Computed values

NbCrSe₂ in P-6m2, #187, +2% biaxial (10-10) strain at constant perpendicular cell length / DFT-PBEsol (remark: not the ground state) / nearest-neighbor distance averaged over all atoms: 2.537 Å / minimum first-shell coordination distance d_min of Nb: 2.585 Å / largest Nb–ligand distance in the first coordination shell: 2.597 Å
zinc germanium nitride (ZnGeN₂) in R-3m, #166 / DFT (LDA) / hole conductivity effective mass (directional harmonic mean): 0.624 m_e
GeHf₂C₂Sn in P3m1, #156 / SCAN (remark: doubtful: it includes the strain energy of another functional's geometry) / formation energy per atom: 0.09 eV atom⁻¹
GeHfO4 in P-421m / DFT-PBE (remark: without LO-TO splitting) / highest-frequency Γ mode without LO–TO splitting: 779 cm⁻¹
titanium dioxide (TiO₂) in P4₂/nmc, #137, external pressure of 4 GPa / DFT-PBE / electron effective mass: 0.72 m_e [expt.: TiO2 (anatase, I41/amd) at ambient pressure: electron mass 1 m_e (smallest effective mass, slightly oxygen-deficient)]
KMgSb in P4/nmm, #129, (110) in-plane biaxial strain of -3% / r2SCAN+D4 / calculated energy band gap: 1.64 eV
Ti₃Mo₂Cu₅ in P3m1, #156, external pressure of 10 GPa / PET-OMat-S (machine-learned potential) / volume per atom: 13.5 Å³/atom
ZrSnGe₄Si₂O₁₆ in Cm, #8, under uniaxial strain of -2.4% in the [001] direction, other dimensions fixed / DFT-r2SCAN / hole conductivity effective mass (directional harmonic mean): 1.454 m_e / energy difference ΔE with respect to the unstrained lattice: 9.187 meV per atom / uniaxial stress (+ tensile, − compressive): -12.15 GPa
GaAlB2N4 in R3m / vdW-DF-C09 (remark: doubtful: it includes the strain energy of another functional's geometry) / formation energy per atom: -1.07 eV atom⁻¹
Ge₃C in P-4m2, #115 / GFN1-xTB (tight binding) (remark: without LO-TO splitting) / highest-frequency Γ mode without LO–TO splitting: 441 cm⁻¹
Pt₇PdGeSi₇ in Pm, #6 / DFT-r2SCAN / formation energy per atom: -0.64 eV atom⁻¹
HfMo₂N₃ in P-6m2, #187, (0001) in-plane biaxial strain of -1.2% / DFT-r2SCAN / volume per atom: 10.4 Å³/atom
NbRe3 in P4/mmm / DFT-PBE / density of states within about 0.2 eV of the Fermi energy: 0.877 states/eV per atom / average electron speed at the Fermi level: 5.474 10⁵ m/s
cesium platinum iodide (Cs₂PtI₆) in Fm-3m, #225, (111) in-plane biaxial strain of +1.6% / HSE06@PBE / calculated Eg^dir: 1.359 eV [expt.: unstrained Cs2PtI6 (Fm-3m): optical gap 1.3 eV (powder, UV-vis-NIR with integrating sphere)]
Ba₄SrO₅ in I4/mmm, #139 / SevenNet-0 (machine-learned potential) / incompressibility: 66 GPa
ScInO₃ in R-3, #148 / DFT-HSE06 / calculated Eg^dir: 5.334 eV